## Ba2CuAg [R3m]
r2SCAN+rVV10 results
ΔH_f: -0.10 eV per atom

## YNiAl3 [Pnma, #62]
r²SCAN results
ΔH_f: -0.63 eV per atom
measured: formation enthalpy = -299 kJ/mol (high-temperature direct synthesis calorimetry)

## Cu0.5Ag0.5InTe2 [I-42d], random alloy
r2SCAN+rVV10 results
ΔH_f: -0.33 eV per atom

## Sc0.938In0.062N [Fm-3m, #225], random substitutional alloy
r²SCAN results
ΔH_f: -2.03 eV per atom

## V2O3 [C2/c]
r2SCAN+U results
ΔH_f: -2.52 eV per atom
measured: V2O3 (R-3c): formation enthalpy = -1213 kJ/mol (298 K)

## W0.75Rh0.25O2 [P42/mnm], random alloy
r2SCAN+U results
ΔH_f: -1.83 eV per atom

## MoFe2P12 [Pbcn, #60]
r²SCAN results
ΔH_f: -0.36 eV per atom

## SrBiSbO6 [P-31m, #162], random substitutional alloy
r²SCAN results
ΔH_f: -1.78 eV per atom

## γ-GaSe [R3m]
r2SCAN+rVV10 results
ΔH_f: -0.68 eV per atom
measured: GaSe (phase not stated): formation enthalpy = -0.8354 eV/atom

## Zr0.938Nb0.062O2 [P21/c, #14], random substitutional alloy
r²SCAN results
ΔH_f: -3.67 eV per atom

## In0.244Al0.756Sb [F-43m, #216], random substitutional alloy
r2SCAN+rVV10 results
ΔH_f: -0.22 eV per atom

## Ba2CoO4 [Pnma, #62]
r2SCAN+U results
ΔH_f: -2.26 eV per atom